Simulation summary

PET-MAD-S 1.6 (machine-learned potential) predicts that tetragonal ordered Sn₀.₅Ge₁.₅Pb₃ [I4̄m2] (ε_biax = +3% in the (001) plane) has a volume of 36.0 Å³ per atom.
r2SCAN meta-GGA gives HgCr2O4 [I41/amd] (-2% biaxial strain in the (100) plane) a volume of 11.5 Å³ per atom. Experimentally, unstrained HgCr2O4 (Fd-3m) has a volume of 11.53 Å³/atom (293 K, diffraction).
GGA-PBEsol gives Y3Cu4Ge4 [Immm] a volume of 17.0 Å³ per atom.
MACE-MPA-0 (machine-learned potential) predicts that CsCl-type PdAl has a volume of 14.4 Å³ per atom.
GGA-PBEsol gives tetragonal Cu₄AgAl₅ [P4/mmm] (uniaxial [110] strain of +1.2%) a volume of 13.7 Å³ per atom.
GGA-PBEsol gives cubic Zr₄Co₇Ge₆ [Im3̄m] a volume of 13.8 Å³ per atom.
GGA-PBEsol gives monoclinic CuCr₂S₄ [P2/m] a volume of 15.6 Å³ per atom. When CuCr2S4 (Fd-3m) is measured, the volume is 16.91 Å³/atom (diffraction).
GGA-PBEsol gives orthorhombic Ca₂In [Cmcm] a volume of 31.5 Å³ per atom. When Ca2In (Pnma) is measured, the volume is 32.53 Å³/atom (diffraction).
GGA-PBEsol predicts that tetragonal Sr₂AgBi [P4/mmm] (P4/mmm configuration, 67% heteroatomic pairs) has a volume of 31.2 Å³ per atom.
r2SCAN meta-GGA predicts that rhombohedral BaSrLa₂N₂O₂ [R3m] (R3m configuration, 20% heteroatomic pairs) has a volume of 19.0 Å³ per atom.
r2SCAN meta-GGA predicts that hexagonal ZrPtAl [P6̄2m] has a volume of 17.7 Å³ per atom.
r2SCAN meta-GGA gives tetragonal MgSc₄Co₅ [P4/mmm] a volume of 14.6 Å³ per atom.
PET-OMat-S (machine-learned potential) gives MnTe [P42/mnm] (remark: not the ground state) a volume of 33.8 Å³ per atom. When MnTe (P63/mmc) is measured, the volume is 25.20 Å³/atom (diffraction).
r2SCAN meta-GGA predicts that hexagonal Sc₂PtPdGa₂ [P6̄m2] has a volume of 17.1 Å³ per atom.
optPBE-vdW gives HfPdNiAl [P63mc] a volume of 15.9 Å³ per atom.
SevenNet-l3i5 (machine-learned potential) gives tetragonal K₂GeBr₆ [I4/m] a volume of 32.8 Å³ per atom.